First-principles data

Q: What does DFT-PBEsol give for ZnRhF6 in R-3, rhombohedral?
A: The volume is 12.3 Å³ per atom.

Q: What does rSCAN give for scandium-site silver in wolframite-type scandium orthoniobate in P2/c, monoclinic (1 out of 4)?
A: The net spin moment of the cell is 2 μB and the largest spin moment on one atom is 0.763 μB.

Q: What does DFT-PBEsol give for HfZrN2 in P-6m2?
A: The density of states within about 0.4 eV of the Fermi level is 0.251 states/eV per atom, the shear modulus (Hill average) is 163.9 GPa, the Young's modulus (Hill average) is 409.4 GPa, the elastic constant C11 is 523.7 GPa, the elastic constant C12 is 150.5 GPa and the elastic constant C13 is 134.3 GPa.

Q: What does DFT-PBEsol give for a neutral gold interstitial in NbAu2Ag in Cm, monoclinic (36-atom supercell)?
A: The density of states within about 0.4 eV of the Fermi level is 0.490 states/eV per atom.

Q: What does HSE06+D3(BJ) give for V2Mo2S4TeSe3 in Pm?
A: The magnetic moment is 0.17 μB per atom.

Q: What does HSEsol give for neutral molybdenum on the selenium site (site 9 of 10) in Ta3MoVSe10 in R3m, rhombohedral (45-atom supercell)?
A: The net spin moment of the cell is 4.122 μB and the largest spin moment on one atom is 1.319 μB.

Task: estimate the DFT-HSE06 result for the (100) face of Sr2Ti2Bi2OF2 in I4/mmm, tetragonal (t_film = 4.1 Å).
Answer: calculated band gap 0.44 eV

Task: estimate the DFT-PBEsol result for the (100) face of MoFeRhNi in I-4m2, tetragonal (t_film = 3.6 Å).
Answer: surface energy 2.88 J/m²

Q: What does r²SCAN+rVV10 give for titanium-site rhenium in titanium disulphide in I4_1/amd, tetragonal (1 out of 8) (remark: doubtful: the moment doesn't fit the electron count, so bands are partly filled on this k-mesh)?
A: The net spin moment of the cell is 2.773 μB and the largest spin moment on one atom is 1.524 μB.

Q: What does PBEsol+DMFT give for H4Mn2P2SO9 in P1, triclinic (distant dopant pair) (remark: not the ground state)?
A: The largest lasting moment of a d shell in the paramagnet is 4.007 μB and the largest instantaneous moment of a d shell is 4.089 μB.

Task: estimate the MS0 result for the (10-10) surface of MgIn2P2 in P63/mmc (13.6 Å film).
Answer: work function 5.01 eV

Q: What does DFT-r2SCAN give for titanium-site bismuth (6-fold site) in Ti3AlN2 in P6_3/mmc, hexagonal (1 out of 24)?
A: The lattice constant a is 3.016 Å, the lattice constant c is 18.62 Å, the mean distance from the doped site to its 6 nearest neighbours is 2.336 Å and the change in volume per atom is 3.186 %.

Task: estimate the DFT-PBEsol result for a neutral Mg vacancy in CaMgZn2Al2 in P-3m1 (36-atom cell, from the pure elements).
Answer: formation energy 1.12 eV

Q: What does PET-OMAD-S (machine-learned potential) give for Au2Pd3Sn2 in C2/m?
A: The lowest optical phonon at the zone centre (negative if imaginary) is 51.33 cm⁻¹.

Task: estimate the MACE-MPA-0 (machine-learned potential) result for BaRuPtO6 in P312, trigonal.
Answer: formation energy -1.43 eV per atom

Task: estimate the DD-RSH-CAM result for oxygen-site fluorine (4-fold site) in lithium superoxide in P2_1/c, monoclinic (1 out of 32) (remark: doubtful).
Answer: calculated widest gap near the Fermi level 3.049 eV, calculated gap between filled and empty levels 3.049 eV and net spin moment of the cell 1 μB

Task: estimate the DFT-r2SCAN result for the (001) face of La4YSe5 in I4/m, tetragonal (t_film = 9.0 Å).
Answer: surface energy 0.53 J/m²

Q: What does DFT-r2SCAN give for La5TaNbO12 in C2?
A: The formation energy is -3.60 eV per atom.

Q: What does DFT-r2SCAN give for Fe2PdB2 in P4/mbm?
A: The elastic constant C13 is 165.4 GPa, the elastic constant C33 is 242.2 GPa, the elastic constant C44 is 146.8 GPa, the largest spin moment on one atom is 2.579 μB, the Poisson's ratio (Hill average) is 0.295 and the longitudinal speed of sound in a polycrystal is 6.539 km/s.

Task: estimate the DFT-HSE06 result for neutral gold on the zinc site in Ba4Au3Zn in Pmm2, orthorhombic (32-site supercell, all Δμ = 0 relative to the elemental phases) (remark: doubtful: it includes the strain energy of another functional's geometry).
Answer: formation energy -1.06 eV

Task: estimate the DFT-HSE06 result for the (101) face of Ag3Cu in P4/nmm, tetragonal (t_film = 8.4 Å) (remark: doubtful: it includes the strain energy of another functional's geometry).
Answer: surface energy 1.00 J/m²

Task: estimate the PBEsol+U result for ScTiO in P4/nmm.
Answer: density of states within about 0.4 eV of the Fermi level 0.799 states/eV per atom

Task: estimate the HLE17 result for Y3InO in P6_3/mmc, hexagonal.
Answer: density of states within about 0.4 eV of the Fermi level 0.859 states/eV per atom

Q: What does DFT-HSE06 give for Sn substituting for Al in NiAl2O4 in Fd-3m (1 in 16)?
A: The density of states within about 0.4 eV of the Fermi level is 0.128 states/eV per atom, the spin polarisation near the Fermi level is -99.98 %, the net spin moment of the cell is 15 μB and the largest spin moment on one atom is 1.688 μB.

Q: What does MACE-MPA-0 (machine-learned potential) give for Hf3Zr3CoAlIn in P-6, hexagonal?
A: The formation energy is -0.26 eV per atom.

Q: What does DFT-PBEsol give for BaP3 in C2/m, monoclinic?
A: The bulk modulus is 47 GPa.

Task: estimate the DFT-r2SCAN result for aluminum-site molybdenum in Al6Ge5 in R-3c, rhombohedral (1 out of 24).
Answer: calculated gap between filled and empty levels 0.000 eV

Task: estimate the DFT-r2SCAN result for hafnium digermanide in C2/c, monoclinic.
Answer: lattice constant a 3.786 Å, lattice constant b 15.05 Å and lattice constant c 3.748 Å

Q: What does DFT-HSE06 give for neutral yttrium on the polonium site in YPo in Fm-3m, cubic (Y-rich environment, 32 atoms per supercell) (remark: doubtful: it includes the strain energy of another functional's geometry)?
A: The formation energy is 2.65 eV.

Task: estimate the DFT-PBEsol result for oxygen-site sulfur (site 3 of 4) in YLuGe2O7 in C2, monoclinic (1 out of 21).
Answer: calculated widest gap near the Fermi level 3.398 eV and calculated gap between filled and empty levels 3.398 eV

Q: What does DFT-HSE06 give for neutral nitrogen on the sulfur site in NiC2N2S2 in C2/m, monoclinic (42-atom supercell)?
A: The calculated widest gap near the Fermi level is 1.596 eV, the calculated gap between filled and empty levels is 1.102 eV, the net spin moment of the cell is 11 μB and the largest spin moment on one atom is 1.616 μB.
Experimentally, undoped NiC2N2S2 (C2/m) has a band gap of 2.5 eV (powder, diffuse reflectance).

Task: estimate the DFT-PBEsol result for palladium-site silicon in L12 TiPd3 in Pm-3m, cubic (1 out of 24).
Answer: substitution energy 1.36 eV